Simulation summary

Compound	Symmetry	Case	experiment	Theory	Remark	Result
RuRh$_{2}$Te$_{6}$	P2/m, #10	-	-	r²SCAN+rVV10	-	mean atomic volume 23.5 Å³/atom
Bi$_{2}$OS$_{2}$	P4/nmm, #129	-	band gap 0.99 eV (tetragonal layered, CeOBiS2 type, powder, diffuse reflectance)	HSE06	-	theoretical bandgap 1.30 eV
RhCo$_{3}$Si$_{2}$	P2$_{1}$/m, #11	-	-	r2SCAN	-	magnetic moment per atom 0.47 μ_B/atom
PtLa$_{2}$O$_{5}$	P2$_{1}$, #4	-	-	r2SCAN	-	magnetic moment per atom 0.00 μ_B/atom
In$_{2}$Ge$_{3}$N$_{4}$	P2$_{1}$/m, #11	-	-	r2SCAN	-	formation enthalpy 0.01 eV/atom
Pt$_{71}$Pd$_{8}$Mg	P4/m, #83	-	-	r2SCAN	-	magnetic moment per atom 0.20 μ_B/atom
NbSnBaN$_{3}$	Pna2$_{1}$, #33	-	-	r2SCAN	-	formation enthalpy -0.90 eV/atom
BaGe$_{2}$O$_{4}$	P2$_{1}$2$_{1}$2$_{1}$, #19	-	-	r2SCAN	-	magnetic moment per atom 0.00 μ_B/atom
Sc4PtGa3	Amm2	-	-	r2SCAN	-	mean atomic volume 19.3 Å³/atom
MnFe3In4O12	Pmmn	-	-	r²SCAN+U+rVV10	-	largest atomic magnetic moment 3.85 μB; μ_0M_s 0.00 T; FM stabilisation energy against the most favourable competing order -186 meV per magnetic atom
Sr$_{2}$GeO$_{4}$ (strontium orthogermanate)	P2$_{1}$/c, #14	-	-	r2SCAN	-	shear modulus μ 43 GPa; E 111 GPa
SrCa2Be6Al3P9	P63	-	-	r2SCAN	-	mean atomic volume 17.7 Å³/atom
Fe$_{6}$Mn$_{2}$Ta	Imm2, #44	(001) surface plane	-	r2SCAN	-	γ$_{surf}$ 2.46 J/m2
SnMnV$_{6}$	Pm$\bar{3}$, #200	-	-	r2SCAN	-	largest atomic magnetic moment 2.73 μB; μ_0M_s 0.03 T; magnitude of the spin polarisation of the Fermi-level density of states 1 %; FM stabilisation energy against the most favourable competing order 116 meV per magnetic atom
K$_{2}$SeI$_{6}$	I4/m, #87	-	-	r²SCAN+rVV10	-	formation enthalpy -0.75 eV/atom
SnMg$_{4}$O$_{5}$	Cmcm, #63	-	-	r²SCAN+rVV10	-	ρ 3.95 g/cc; energy relative to the most stable decomposition products 153 meV per atom; crystal binding energy relative to isolated atoms 5.06 eV/atom
BN	F-43m	-	volume 5.91 Å³/atom (diffraction)	r2SCAN	-	mean atomic volume 5.9 Å³/atom
Au$_{4}$Fe	C2/m, #12	-	-	r2SCAN	-	theoretical bandgap 0.00 eV
alpha-Fe2O3	R-3c	-	bulk modulus 219 GPa (corundum type, single crystal, 300 K, single-crystal X-ray diffraction)	r²SCAN+U	-	bulk modulus B$_{0}$ 215 GPa
Pd$_{2}$NiO$_{3}$	Cm, #8	-	-	r²SCAN+U	-	magnetic moment per atom 0.02 μ_B/atom
CdCu$_{3}$As$_{4}$	I$\bar{4}$2m, #121	-	-	r²SCAN+rVV10	-	formation enthalpy 0.24 eV/atom
VMoO$_{5}$ (vanadyl molybdate)	P4/n, #85	-	ordered moment 0.41 μB (for V, 2 K, neutron powder diffraction)	r2SCAN	-	largest atomic magnetic moment 0.61 μB; μ_0M_s 0.00 T; FM stabilisation energy against the most favourable competing order -28 meV per magnetic atom
WFe$_{3}$O$_{6}$	Pa$\bar{3}$, #205	-	-	r²SCAN+U, by a search for non-collinear orders	-	net moment μ$_{net}$ with unconstrained spin directions 0.00 μB per formula unit
TiCa$_{4}$As$_{4}$	P2$_{1}$2$_{1}$2$_{1}$, #19	-	-	r2SCAN	-	magnetic moment per atom 0.00 μ_B/atom
K2CuMn2HS4	C2/m	-	-	r2SCAN	-	magnetic moment per atom 0.00 μ_B/atom
NiSeO$_{3}$ (nickel(II) selenite)	Pnma, #62	-	-	r²SCAN+U	-	ρ 5.59 g/cc; energy relative to the most stable decomposition products 17 meV per atom
W$_{3}$Se$_{5}$S$_{5}$	P1, #1	-	-	r²SCAN+rVV10	-	formation enthalpy -0.57 eV/atom
Mn$_{3}$SbAs	P3m1, #156	-	-	HSE06+D3	-	Heyd–Scuseria–Ernzerhof (HSE06) bulk modulus B 65 GPa; elastic shear modulus μ at the HSE06 level 26 GPa; elastic modulus E at the HSE06 level 69 GPa; B/G 2.49; lowest shear modulus over all planes and directions 21.1 GPa
BaFe$_{2}$O$_{4}$ (barium monoferrite)	I4$_{1}$/a, #88	-	-	HSE06	-	HSE06 mean altermagnetic band splitting 0.277 eV
NdCrAsO	P4/nmm	-	-	HSE06	4f levels left out	theoretical bandgap 0.00 eV
RuO4	C2/c	no spin	RuO4 (monoclinic, C2/c): formation enthalpy -240 kJ/mol (298 K)	r2SCAN	-	formation enthalpy -0.68 eV/atom
BeWO4	F-43m	-	-	r2SCAN	-	mean atomic volume 19.9 Å³/atom